{"compound": "InGa2SbN4", "space_group": "P-42m", "method": "PBE", "cell volume per atom [Å³ per atom]": 15}
{"compound": "Mg2C2O3Se3", "space_group": "C2", "system": "in the Mg2C2O3S3 lattice", "method": "PBE", "mean nearest-neighbor separation [angstrom]": 1.599, "mean distance between the Se site and its first-shell neighbors [angstrom]": 1.928}
{"compound": "Hg2TeS", "space_group": "P-4m2", "system": "in the Cd2TeS lattice", "method": "PBEsol", "mean nearest-neighbor separation [angstrom]": 2.615, "average distance from the Hg site to its 4 nearest neighbors [angstrom]": 2.663}
{"compound": "W4S5Se3", "space_group": "P3m1", "system": "(0001)-plane biaxial strain: -1%", "method": "PBE+D3(BJ)", "electron effective mass [m_e]": 0.50}
{"compound": "MnTe (manganese(II) telluride)", "space_group": "P63/mmc", "system": "(11-20)-plane biaxial strain: +3%", "method": "r2SCAN", "magnetic moment per atom [μB/atom]": 0.0}
{"compound": "Al4PN3", "space_group": "P-43m", "method": "PET-OMAD-S (machine-learned potential)", "enthalpy of formation [eV per atom]": -1.0}
{"compound": "Ba2ZrTiO6", "space_group": "P4mm", "system": "initial symmetry: Cm (No. 8)", "method": "PBE", "⟨ε∞⟩": 5.250, "directionally averaged long-wavelength refractive index": 2.291, "Δn (ne − no)": -0.103}
{"compound": "Ba4V2O9", "space_group": "P63/m", "method": "PBE+U", "magnetic moment per atom [μB/atom]": 0.0}
{"compound": "NiClBr", "system": "isolated sheet", "method": "r2SCAN", "max. atomic spin moment ms [Bohr magnetons]": 1.556}
{"compound": "Li3NbS4", "space_group": "P-43m", "system": "(001)-plane biaxial strain: +2.25%", "method": "PBEsol", "remark": "doubtful", "direction-averaged hole mass mh (harmonic mean) [m_e]": 2.048}
{"compound": "MgZn3O4", "space_group": "P3m1", "system": "(0001)-plane biaxial strain: +1%", "method": "GW (G₀W₀@PBEsol)", "calculated band gap Eg [eV]": 2.5, "lab value": "Mg0.25Zn0.75O (alloy, wurtzite, P63mc): band gap = 3.8 eV (film, 300 K, optical absorption)"}
{"compound": "α-lithium nitride", "system": "(0001) plane strained biaxially by +2%, remaining dimensions unchanged", "method": "PBEsol", "remark": "doubtful", "low-frequency dielectric constant": 12, "lab value": "unstrained Li3N (P6/mmm): static permittivity = 10.5 (in the basal plane, infrared reflectivity)"}
{"compound": "TaMoC2", "space_group": "P4/mmm", "method": "r2SCAN", "Debye temperature derived from elastic moduli [K]": 618.3}
{"compound": "Cd3SeTe2", "space_group": "C2", "system": "(001)-plane biaxial strain: -1.5%", "method": "PBEsol", "unit-cell edge length a [angstrom]": 7.430, "lattice parameter b [angstrom]": 4.429, "lattice parameter c [angstrom]": 10.24, "theoretical density [g/cm³]": 6.619, "mean nearest-neighbor separation [angstrom]": 2.737, "d_min(Te–first shell) [angstrom]": 2.801}
{"compound": "ScInGaN3", "space_group": "P3m1", "method": "PBEsol", "remark": "doubtful: it includes the strain energy of another functional's geometry", "enthalpy of formation [eV per atom]": -0.7}
{"compound": "TaW3S4Se4", "space_group": "P3m1", "method": "rev-vdW-DF2", "remark": "doubtful: it includes the strain energy of another functional's geometry", "enthalpy of formation [eV per atom]": -0.8}